In the lab, GeS (Pnma) shows a volume of 20.48 Å³/atom (diffraction). When rock-salt GeS [Fm-3m] is calculated with GGA-PBE, the volume is 20 Å³ per atom. When Ba₃ZrTi₂O₉ [Pmm2] is calculated with PET-MAD-S 1.6 (machine-learned potential), the volume is 14 Å³ per atom. We ran LDA on CdSnSeTe [P3m1] and found that its volume is 32 Å³ per atom. When layered lithium nickelate [R3̄m] is calculated with PET-OMat-S (machine-learned potential), the volume is 9 Å³ per atom. In the lab, NiTe2 (P-3m1) shows a volume of 22.94 Å³/atom (diffraction). We ran LDA on NiTe2 [Pa-3] and found that its volume is 21 Å³ per atom. When MgAg₂SiS₄ [I4̄] is calculated with SevenNet-0 (machine-learned potential), the volume is 22 Å³ per atom. When 1H-CaAlSi [P-6m2] (+1% biaxial strain in the (0001) plane) is calculated with r²SCAN, the volume is 23 Å³ per atom. When GaAl₅P₃As₃ [P3m1] ((0001) biaxial strain, ε = -1%) is calculated with GFN1-xTB (tight binding), the volume is 21 Å³ per atom. Experiment gives unstrained AlCu (C2/m) a volume of 14.03 Å³/atom (diffraction). We ran EAM (force field) on η2-AlCu [C2/m] (+4.5% uniaxial strain along [001]) and found that its volume is 14 Å³ per atom. Experimentally, unstrained SnO (P4/nmm) has a volume of 17.46 Å³/atom (diffraction). We ran rVV10 on stannous oxide (SnO) [Pmn2₁] ((010) biaxial strain, ε = -2.4%) and found that its volume is 19 Å³ per atom. We ran PET-OMat-S (machine-learned potential) on SnPbSe₂ [P4/mmm] and found that its volume is 29 Å³ per atom. We ran GGA-PBEsol on Ga₃AlN₄ [P3m1] and found that its volume is 11 Å³ per atom.